Simulation summary

Pu₂Zn₃Ga (R3̄m, rhombohedral) / PBEsol / DOS within ~0.4 eV of EF 1.628 states/eV per atom / spin polarization near the Fermi level 70.45 % / largest on-site spin moment 5.183 μB / energy relative to the composition-weighted average of PuZn₂ and PuGa₂ in their Fd3̄m forms -23.59 meV atom⁻¹
Sr₆Rh₂Ag (P3̄1m, trigonal) / HISS / DOS within ~0.4 eV of EF 0.475 states/eV per atom
Ba₂AuIn₄Ge₃ (P4̄m2, tetragonal), neutral indium antisite on the barium site (InBa), supercell of 30 atoms / BEEF-vdW / DOS within ~0.4 eV of EF 0.395 states/eV per atom
VW₂ (I4/mmm, tetragonal), titanium at the vanadium position (Ti_V), 1 out of 9 / HSE06 / DOS within ~0.4 eV of EF 0.496 states/eV per atom
La₂Ag₃GaAl₄ (P4̄m2, tetragonal) / OFR2 / DOS within ~0.4 eV of EF 0.467 states/eV per atom
Sc₃ZrSn₂N₂ (P3m1, trigonal) / r²SCAN / DOS within ~0.4 eV of EF 0.377 states/eV per atom
ZrTaCo₄ (F4̄3m, cubic), neutral vacant cobalt site (VCo), supercell of 24 atoms / AM05 / DOS within ~0.4 eV of EF 1.441 states/eV per atom / spin polarization near the Fermi level -10.91 % / total spin moment per cell 4.075 μB / largest on-site spin moment 0.577 μB
SrCaPt₈B₂ (P3̄1m, trigonal), neutral vacant platinum site (VPt) (13-fold site), supercell of 36 atoms / HSEsol / DOS within ~0.4 eV of EF 0.327 states/eV per atom
Hf6GaBi2 (P-62m), neutral Hf-on-Bi antisite, 27-atom cell / MN12-SX / DOS within ~0.4 eV of EF 0.440 states/eV per atom
Ag₆GaSn (P4/mmm, tetragonal), cadmium at the silver position (CdAg) (next to 8 Ag and 4 Ga), 1 out of 24 / HSE06 (remark: doubtful) / DOS within ~0.4 eV of EF 0.228 states/eV per atom
Y₂AgZn₃Ga₄ (P4̄m2, tetragonal), indium at the zinc position (InZn) (4-fold site), 1 out of 12 / HSE06 / DOS within ~0.4 eV of EF 0.283 states/eV per atom
Au₃Sb₂ (P2₁/c, monoclinic), cadmium at the gold position (CdAu) (6-fold site), 1 out of 18 / MVS / DOS within ~0.4 eV of EF 0.307 states/eV per atom
NbSn2Se5S (Cm) / r2SCAN-L / DOS within ~0.4 eV of EF 0.291 states/eV per atom
tungsten tetraboride (P6₃/mmc, hexagonal) / TPSS / DOS within ~0.4 eV of EF 0.105 states/eV per atom
RhNiCu6 (P4/mmm), Fe substituting for Cu (next to 8 Cu and 4 Rh), 1 in 24 / PBEsol / DOS within ~0.4 eV of EF 0.748 states/eV per atom / spin polarization near the Fermi level -5.96 % / total spin moment per cell 4.298 μB / largest on-site spin moment 2.948 μB
Sc₂CoSi₂ (C2/m, monoclinic), neutral vacant scandium site (VSc) (10-fold site), supercell of 30 atoms / HSE06 / DOS within ~0.4 eV of EF 0.460 states/eV per atom
Ta2CrRu (Fm-3m), Mn substituting for Ru, 1 in 8 / r2SCAN+rVV10 / DOS within ~0.4 eV of EF 0.364 states/eV per atom
ordered Ta₀.₂₅Nb₀.₇₅N (Pmm2, orthorhombic), vanadium at the niobium position (site 2 of 3), x_V = 16.7% / r²SCAN / DOS within ~0.4 eV of EF 0.211 states/eV per atom
MoReSn₂S₈ (P6̄m2, hexagonal), tungsten at the molybdenum position (WMo), 1 out of 4 / HSE06+D3(BJ) (remark: doubtful: the cells may differ in a second way, such as a distortion that only some of them made, so their differences needn't come from the stated change) / DOS within ~0.4 eV of EF 0.076 states/eV per atom
Ba₂Cu₄AsSb₃ (C222, orthorhombic) / OFR2 / DOS within ~0.4 eV of EF 0.351 states/eV per atom
Ba2GaAl4Si3 (P-4m2) / PBEsol / DOS within ~0.4 eV of EF 0.374 states/eV per atom
iron distannide (Fmmm, orthorhombic) / PBEsol / DOS within ~0.4 eV of EF 0.541 states/eV per atom / largest on-site spin moment 1.686 μB [experimental value: FeSn2 (I4/mcm): ordered moment 1.7 μB (for Fe, 5 K, magnetic structure in MAGNDATA)]
IrCoPbO₆ (P312, trigonal), neutral copper interstitial (Cuᵢ), supercell of 27 atoms / vdW-DF2 (remark: doubtful: the cells may be in different spin or electronic states, so their differences needn't come from the stated change) / DOS within ~0.4 eV of EF 0.600 states/eV per atom
ZrAuZn₄ (P6/mmm, hexagonal), neutral vacant zirconium site (VZr), supercell of 36 atoms / r2SCAN+SOC / DOS within ~0.4 eV of EF 0.365 states/eV per atom
Hf₃RhCoCuAl₃ (P6̄, hexagonal), neutral copper antisite on the hafnium site (CuHf), supercell of 27 atoms / HSE06 / DOS within ~0.4 eV of EF 0.349 states/eV per atom
CaAg₄Al₈Si (P4mm, tetragonal), neutral silicon antisite on the silver site (SiAg) (site 2 of 4), supercell of 28 atoms / PBEsol / DOS within ~0.4 eV of EF 0.298 states/eV per atom
Hf₄ZnGaN₂ (P6̄m2, hexagonal), neutral vacant zinc site (VZn), supercell of 32 atoms / HSE12s / DOS within ~0.4 eV of EF 0.328 states/eV per atom
Zr2Mo3Ir (P63/mmc) / r²SCAN / DOS within ~0.4 eV of EF 0.767 states/eV per atom
Ca₂PdZn₇ (P4̄m2, tetragonal), neutral palladium antisite on the zinc site (PdZn) (site 1 of 5), supercell of 30 atoms / AM05 (remark: doubtful) / DOS within ~0.4 eV of EF 0.404 states/eV per atom
Ti₃ZnN₂ (P6₃/mmc, hexagonal) / r²SCAN / DOS within ~0.4 eV of EF 0.482 states/eV per atom
La3Ru2 (R-3c), Sr substituting for La, 1 in 18 / PBEsol / DOS within ~0.4 eV of EF 0.694 states/eV per atom
D019 Fe₃Sn, silicon at the tin position (SiSn), x_Si = 16.7% / r²SCAN / DOS within ~0.4 eV of EF 0.542 states/eV per atom / spin polarization near the Fermi level -31.35 % / total spin moment per cell 47.41 μB / largest on-site spin moment 2.783 μB